DFT results

GGA-PBEsol predicts that Ni3In4Sn (P4mm) (+0.75% uniaxial strain along [110]) (remark: doubtful) has a density of states within about 0.2 eV of the Fermi level of 0.479 states/eV per atom.
RPA@PBEsol predicts that Ir₂NiSn (#123) (remark: doubtful: it includes the strain energy of another functional's geometry) has a formation energy of -0.09 eV/atom.
GFN1-xTB (tight binding) predicts that WIr₇ (#225) has a longitudinal speed of sound in a polycrystal of 4.340 km/s, a transverse speed of sound in a polycrystal of 2.478 km/s and an elastic Debye temperature of 330.5 K.
PET-OMat-S (machine-learned potential) predicts that MnCr₅ (#65) has a lowest optical phonon at the zone centre (negative if imaginary) of 115.3 cm⁻¹.
WC predicts that Fe₂MnNi (#225) has a net magnetic moment of 2.04 μB/atom.
r2SCAN meta-GGA predicts that Sc₂TiZnN (#123) (-4.5% uniaxial strain along [001], other dimensions held) has a density of states within about 0.2 eV of the Fermi level of 0.509 states/eV per atom, an energy relative to the unstrained cell of 33.40 meV/atom and a uniaxial stress, positive in tension of -15.85 GPa.
GGA-PBEsol predicts that Si₅NbAl₂C₄ (#156) has a formation energy of 0.23 eV/atom.
GGA-PBEsol predicts that ilmenite ZnSnO₃ has a bulk modulus of 163 GPa.
GGA-PBEsol gives CePt (#63) (+1.2% uniaxial strain along [100]) a net magnetic moment of 0.20 μB/atom.
r2SCAN+rVV10 predicts that C4H6S4 (P21/c) has a volume of 12.5 Å³/atom. In the lab, it shows a volume of 13.47 Å³/atom (293 K, diffraction).
r2SCAN meta-GGA gives RhCo3Ni2Pt6 (I4/mmm) (remark: doubtful) a bulk modulus of 231 GPa.
GGA-PBEsol gives Co₂IrNi₂Al₅ (#38) a computed band gap of 0.00 eV.